DFT results

According to PET-OMAD-S (machine-learned potential), beta-Ge₃N₄ in P6₃/m has a volume of 12.4 Å³ per atom.
When ErVO4 (I41/amd) is measured, the volume is 13.17 Å³/atom (diffraction). At the DFT (PBE) level, zircon-type ErVO₄ shows a volume of 13.5 Å³ per atom.
According to GFN1-xTB (tight binding), Ga₃AlP₃Sb in Cm has a volume of 23.4 Å³ per atom.
At the GFN1-xTB (tight binding) level, AlInP₂ in P4̄m2 shows a volume of 23.8 Å³ per atom.
Experimentally, PbSe (Fm-3m) has a volume of 28.71 Å³/atom (diffraction). At the DFT (PBEsol) level, rock-salt PbSe in Fm3̄m shows a volume of 28.4 Å³ per atom.
At the PET-OMAD-S (machine-learned potential) level, FeNiB₂ in Pmn2₁ shows a volume of 7.7 Å³ per atom.
When Cs2SiF6 (Fm-3m) is measured, the volume is 19.52 Å³/atom (diffraction). At the vdW-DF2 level, Cs₂SiF₆ in Fm3̄m shows a volume of 19.9 Å³ per atom.
In the lab, ZnSe (F-43m) shows a volume of 22.76 Å³/atom (diffraction). At the DFT (PBEsol) level, zinc-blende ZnSe shows a volume of 22.4 Å³ per atom.
In the lab, Co (Fm-3m) shows a volume of 11.13 Å³/atom (291 K, diffraction). According to RPBE, fcc Co has a volume of 11.2 Å³ per atom.
Measurements on BaNiS2 (P4/nmm) find a volume of 21.82 Å³/atom (diffraction). According to DFT (PBE), BaNiS₂ in P4/nmm has a volume of 22.3 Å³ per atom.
According to r2SCAN+rVV10, WMoS₂Se₂ in Cm has a volume of 19.5 Å³ per atom.
According to DFT (PBEsol), Hf₃Zr₂TiC₃N₃ in P31m has a volume of 11.7 Å³ per atom.
At the DFT (PBE) level, HfZrSn2O8 in P222 shows a volume of 11.5 Å³ per atom.
As measured, BaF2 (Fm-3m) has a volume of 19.86 Å³/atom (diffraction). According to PET-MAD-S 1.6 (machine-learned potential), orthorhombic BaF₂ has a volume of 17.9 Å³ per atom.
At the PET-MAD-S 1.6 (machine-learned potential) level, PtPdSi₂ in Pmn2₁ shows a volume of 14.9 Å³ per atom.
According to PET-OMAD-S (machine-learned potential), Si₅Ge₂C in P4̄2m has a volume of 17.7 Å³ per atom.
According to MACE-MPA-0 (machine-learned potential), NaBaPbReO₆ in F4̄3m has a volume of 14.5 Å³ per atom.
Measurements on MoO2 (P42/mnm) find a volume of 11.02 Å³/atom (diffraction). At the DFT (PBEsol) level, rutile MoO₂ in P4₂/mnm shows a volume of 11.3 Å³ per atom.
At the MACE-MPA-0 (machine-learned potential) level, TiTaO₄ in I4̄m2 shows a volume of 12.5 Å³ per atom.
At the GFN1-xTB (tight binding) level, Si₃Ge₅ in P4̄3m shows a volume of 23.4 Å³ per atom.
At the DFT (PBE) level, HfZr₂Ni₃Al₃ in Amm2 shows a volume of 16.0 Å³ per atom.
At the DFT (PBEsol) level, TiMoN in I4₁md shows a volume of 11.8 Å³ per atom.
At the DFT (PBE) level, B₄SbP₃ in P4̄3m shows a volume of 13.2 Å³ per atom.
In the lab, K (Im-3m) shows a volume of 71.77 Å³/atom (66 K, diffraction). According to DFT (PBE), face-centered cubic K (remark: doubtful) has a volume of 73.8 Å³ per atom.
At the DFT (PBEsol) level, GeSi₄C in P3m1 shows a volume of 16.9 Å³ per atom.
At the DFT (r2SCAN) level, GaAlP₂ in P3m1 shows a volume of 20.4 Å³ per atom.
At the DFT (PBEsol) level, Lu₂Pd₂In in P4/mbm shows a volume of 20.3 Å³ per atom.
According to DFT (LDA), AlGa₅NP₂As₃ in Cm has a volume of 18.9 Å³ per atom.
At the MACE-MPA-0 (machine-learned potential) level, SnSi₃Ge₄ in Amm2 shows a volume of 19.0 Å³ per atom.
At the DFT (PBE) level, GeSi₄C₅ in I4̄m2 shows a volume of 10.8 Å³ per atom.
At the PET-OMat-S (machine-learned potential) level, Al6As5P in Cm shows a volume of 23.1 Å³ per atom.
According to DFT (r2SCAN), LuYO₃ in Cm has a volume of 13.4 Å³ per atom.